Calculated properties

compound  space group  system  measured  functional  remark  mean atomic volume [Å³ per atom]
O6ScTi2Y  P3m1  under 4.5 GPa  -  SevenNet-0 (machine-learned potential)  -  11.1
tetragonal strontium carbide  I4/mmm  uniaxially strained by +2% along [001]  unstrained SrC2 (I4/mmm): volume 19.09 Å³/atom (diffraction)  PET-OMat-S (machine-learned potential)  -  19.5
CdHgCl2Br2  P21/m  P21/m order with 0% unlike pairs  -  PBE+D3(BJ)  -  27.7
rhombohedral bismuth ferrite  -  (0001)-plane biaxial strain: +1%  unstrained BiFeO3 (R3c): volume 12.40 Å³/atom (10 K, diffraction)  PBE  -  12.9
Os2ReSi2Y  Cmmm  under 1.5 GPa  -  optB86b-vdW  -  16.3
Mo3N4W  C2/m  (001)-plane biaxial strain: -0.75%  -  PET-OMAD-S (machine-learned potential)  -  9.7
ZrO2  Pca21  -2.4% biaxial strain in the (100) plane  unstrained ZrO2 (Pca21): volume 11.28 Å³/atom (diffraction)  PBE  -  11.2
AgCuSn  I4/mmm  uniaxially strained by -1% along [110]  -  r²SCAN  -  18.3
Al2Ru  I4/mmm  under 5 GPa  -  LDA  -  13.1
Ru3Co2Al5  C2/m  -  -  PBE  -  12.8
CN2Zr3  C2/m  uniaxially strained by +1% along [100]  -  SevenNet-l3i5 (machine-learned potential)  -  12.7
GePb6Sn  P-42m  under 6 GPa  -  MACE-MPA-0 (machine-learned potential)  -  34.0
Al5As2P3  R3m  uniaxially strained by +1% along [0001]  -  PBE  -  22.0
TiS2 (titanium disulfide)  P-3m1  (0001)-plane biaxial strain: -1.5%  unstrained TiS2 (P-3m1): volume 18.96 Å³/atom (diffraction)  GFN1-xTB (tight binding)  doubtful: it relaxed to a cell whose proportions differ from the given one's by over 8%  17.0
AuBiCuSn  P2/m  uniaxially strained by +1.6% along [010]  -  PBE  -  23.0
IrPdGeSi  Pm  -  -  r²SCAN  -  15.2
CdMgO4Zn2  R3m  -  -  PBEsol  -  12.8
KLaO6Sn2  P4/mmm  (001)-plane biaxial strain: +3%  -  PBEsol  -  14.0
Al2Ga2N3Sb  Pm  -  -  PET-MAD-S 1.6 (machine-learned potential)  -  14.7
Fe5Co3  Im-3m  +1.5% biaxial strain in the (111) plane  -  CHGNet 0.3.0 (machine-learned potential)  -  11.7
Co7Cu3  Amm2  +1% uniaxial strain along [010]  -  MEAM (force field)  -  11.4
alpha-zirconium  P6_3/mmc  -  volume 23.28 Å³/atom (diffraction)  PBEsol  -  22.4
Ga2IrPtSc4  R-3m  (0001)-plane biaxial strain: +0.8%  -  PET-OMat-S (machine-learned potential)  -  18.4
Se7TeTi2W2  P3m1  -  -  rev-vdW-DF2  -  21.8